Calculated properties

With DFT (PBE), we obtain for rock-salt HfN (Fm-3m) (at 10 GPa) a lattice constant a of 4.491 Å, a density of 14.12 g/cm³, a mean distance to the nearest neighbour of 2.245 Å, a shortest distance from Hf to its first shell of neighbours of 2.245 Å, a longest distance from Hf to its first shell of neighbours of 2.245 Å and a change in volume of -3.431 %. Experiment gives HfN (Fm-3m) at ambient pressure a = 4.525 Å and a density of 14 g/cm³.
Calculations on ZrPbTe3 (P4mm) with MACE-MPA-0 (machine-learned potential) (remark: doubtful: it relaxed to a cell whose proportions differ from the given one's by over 8%) yield a formation energy of -0.5 eV/atom.
With DFT (PBEsol), we obtain for FeCdSr2O4 (I4/mmm) ((100)-plane biaxial strain: -1.6%) a density of states within about 0.2 eV of the Fermi level of 0.490 states/eV per atom, a spin polarisation near the Fermi level of -64.28 %, a largest spin moment on one atom of 2.493 μB, an energy relative to the unstrained cell of 5.011 meV/atom and a mean in-plane stress, positive in tension of -3.291 GPa.
Calculations on Ag3Au3Sb2 (R3m) (at 16 GPa) with DFT (PBEsol) yield a density of states within about 0.2 eV of the Fermi level of 0.391 states/eV per atom.